Calculated properties

With PET-OMat-S (machine-learned potential), we obtain for NiRh3Cu2Al2 (Fmm2) a V/N of 13.1 Å³/atom. With GGA-PBE, we obtain for a (100)-oriented film of MoSi2 (≈8 Å thick, Mo → Nb substitution at the outermost Mo sites) (remark: doubtful) a work function φ of 4.62 eV. With GGA-PBEsol, we obtain for a neutral Si-on-Ge antisite defect (site 1 of 6) in GeSi (Cm) (calculated in a cell of 36 atoms) an avg. 1NN radial relaxation around the defect (+ outward, − inward) of -0.039 Å and a largest host-atom relaxation distance of 0.057 Å. Calculations on Ge2N2O (Cmc21) with r²SCAN yield a bulk elastic modulus of 85 GPa. Calculations on a P substitutional on C (site 5 of 6) in C2NbSi (P3m1) (1 of 18 replaced) with r²SCAN+rVV10 yield an average DOS within approximately ±0.4 eV of the Fermi level of 0.165 states/eV per atom. With LDA, we obtain for the (010) surface of NbVO5 (Cm) (3.7 Å film) an ionisation energy of 7.02 eV. With r²SCAN, we obtain for an O substitutional on C in CTaW (P3m1) (1 of 9 replaced) an average DOS within approximately ±0.4 eV of the Fermi level of 0.382 states/eV per atom. Calculations on MnSe (R-3m) with GGA-PBE yield a maximum local spin moment of 4.055 μ_B. Calculations on a Hg substitutional on Ga (site 2 of 4) in AlGa4InSb6 (P3m1) (1 of 12 replaced) with r²SCAN+rVV10 (remark: doubtful) yield a net spin magnetisation per cell of 0.000 μ_B and a maximum local spin moment of 0.000 μ_B. Calculations on the (010) facet of CdF4Zn (Cmmm) (thickness t = 14.0 Å) with PBE0@PBE yield a CBM depth below vacuum of 4.58 eV. Calculations on a two-dimensional (2D) nanosheet of o-P2Si (Pbam) (layer count 2) with PBE+D3(BJ) yield a computed E_gap of 0.99 eV. Measurements on bulk P2Si (Pbam) find an optical gap of 1.89 eV (300 K, optical absorption). Calculations on a neutral O-site vacancy in seifertite (O2Si) (Pbcn) (calculated in a cell of 24 atoms) with GGA-PBE yield an avg. 1NN radial relaxation around the defect (+ outward, − inward) of -0.042 Å and a largest host-atom relaxation distance of 0.084 Å. With GGA-PBE, we obtain for the (110) facet of Mg2OS (P4/mmm) (thickness t = 19.4 Å) an ionisation energy of 5.54 eV. Calculations on GeHf5N8 (Pm) with GGA-PBE yield an E_form of -1.19 eV per atom. With vdW-DF2, we obtain for clinopyroxene GeMgO3 a computed E_gap of 2.52 eV. When GeMgO3 (Pbca) is measured, the optical gap is 5.68 eV (polycrystal, 295 K, diffuse reflectance). With GGA-PBEsol, we obtain for the (11-20) surface of BeZn2SSe2 (P3m1) (9.5 Å film) a computed E_gap of 2.24 eV. Calculations on an As substitutional on Pb in Au2Ca2Pb (P4/mbm) (1 of 6 replaced) with revPBE+D3(BJ) (remark: doubtful: it includes the strain energy of another functional's geometry) yield a ΔE_sub of -0.14 eV. With HSE06@PBE, we obtain for the (11-20) surface of MgZrO3 (R3c) (5.3 Å film) a computed minimum direct band gap of 5.798 eV. Calculations on the (010) surface of BiVN2F2 (Cmmm) (7.5 Å film) with LDA yield an average DOS within approximately ±0.2 eV of the Fermi level of 0.423 states/eV per atom, a spin polarization near EF of 57.24 % and a maximum local spin moment of 0.418 μ_B. With r²SCAN+D3(BJ), we obtain for the (11-20) facet of Al2PSb (R3m) (thickness t = 6.2 Å) a surface energy of 0.87 J/m^2. With PW91, we obtain for ZnAl2 (P-3m1) a computed E_gap of 0.00 eV. Calculations on a sheet of Cd2HgCl6 with HSE06@PBE yield an ionisation energy of 8.68 eV. Calculations on Mo3Se2S4 (P1) with PBE+D2 yield a computed minimum direct band gap of 1.016 eV. Calculations on a two-dimensional (2D) nanosheet of Bi5SbTe9 with r²SCAN+D4 yield a CBM depth below vacuum of 4.30 eV.